First-principles data

YPd$_{2}$Al (space group P6$_{3}$/mmc) | PET-MAD-S 1.6 (machine-learned potential) | incompressibility 104 GPa
YScAl6 (space group P4/mmm) | PET-MAD-S 1.6 (machine-learned potential) | incompressibility 75 GPa
VCo$_{4}$Ge$_{6}$ (space group I$\bar{4}$2m) | PET-OMat-S (machine-learned potential) | incompressibility 141 GPa
Zr$_{3}$TaGa$_{2}$C$_{2}$ (space group P$\bar{3}$m1) | PET-OMat-S (machine-learned potential) | incompressibility 132 GPa
Hf$_{3}$NbO$_{8}$ (space group Cmmm) | SevenNet-0 (machine-learned potential) | incompressibility 229 GPa
C$_{16}$H$_{22}$Br$_{6}$F$_{2}$As$_{2}$Sn (space group P$\bar{1}$) | HSE06+D3(BJ) | incompressibility 9 GPa
Ca$_{2}$YSe$_{3}$ (space group P$\bar{3}$m1), at the lattice parameters of Ca$_{2}$YS$_{3}$ | HISS | incompressibility 102 GPa
ZnGeO$_{3}$ (space group R32), at the lattice parameters of NiGeO$_{3}$ | r2SCAN | incompressibility 241 GPa
Co4NiCu (space group P-6) | r2SCAN | incompressibility 211 GPa
LiH (space group Fm-3m) | PET-OMat-S (machine-learned potential) | incompressibility 38 GPa [lab value: bulk modulus = 32.35 GPa (from measured elastic constants)]
Hg2Cd2S2TeSe (space group Cm), Cm order | Stillinger-Weber (force field) | incompressibility 55 GPa
CaCo5 (space group P6/mmm) | SevenNet-l3i5 (machine-learned potential) | incompressibility 120 GPa
Hf$_{15}$Co (space group Cmmm) | SevenNet-0 (machine-learned potential) | incompressibility 98 GPa
Pd$_{4}$Tl$_{3}$ (space group R$\bar{3}$) | PBEsol | incompressibility 110 GPa
Hf$_{2}$Nb$_{2}$C$_{3}$ (space group C2/m) | PET-MAD-S 1.6 (machine-learned potential) | incompressibility 194 GPa
C$_{4}$Cl$_{3}$CoO$_{4}$Pb (space group R3) | HSE06+D3(BJ) | incompressibility 8 GPa